How well do first-principles methods describe C5H3NI2 (Fmm2)?

Volume. Calculations give 14.62 Å³/atom with PBEsol+D3(BJ), 16.12 Å³/atom with r2SCAN+D3(BJ), 17.09 Å³/atom with HSE06+D3, 15.9 Å³/atom with PET-MAD-S 1.6+D3(BJ) (machine-learned potential), 15.75 Å³/atom with PET-OMat-S+D3(BJ) (machine-learned potential), 15.77 Å³/atom with rVV10, 15.76 Å³/atom with HSE06+D3(BJ), 15.9 Å³/atom with optB88-vdW, 14.55 Å³/atom with DFT (LDA), 15.81 Å³/atom with r2SCAN+rVV10, 16.28 Å³/atom with r2SCAN+D4 and 19.18 Å³/atom with BEEF-vdW. In the lab it is 16.30 Å³/atom (148 K, diffraction).